Co3Cu (space group P4/mmm) by HSE06 (remark: doubtful: the run may have ended in a false, metastable or unconverged electronic or spin state) -> density of states within about 0.2 eV of the Fermi level 0.357 states/eV per atom, spin polarisation near the Fermi level -34.46 %, largest spin moment on one atom 2.055 μB
CaAg2La (space group Fm-3m) by HSE06 -> density of states within about 0.2 eV of the Fermi level 0.585 states/eV per atom, mean Fermi velocity 5.714 10⁵ m/s
Rb2SnCl6 (space group R-3) by HSE06 -> computed band gap 4.11 eV; vs experiment: Rb2SnCl6 (Fm-3m): optical gap 4.42 eV (powder, diffuse reflectance)
hcp Al (space group P63/mmc), -1.6% uniaxial strain along [0001] by GW (G0W0@PBEsol) (remark: doubtful: the k-mesh, or the interpolation on it, may be too coarse) -> density of states within about 0.2 eV of the Fermi level 0.402 states/eV per atom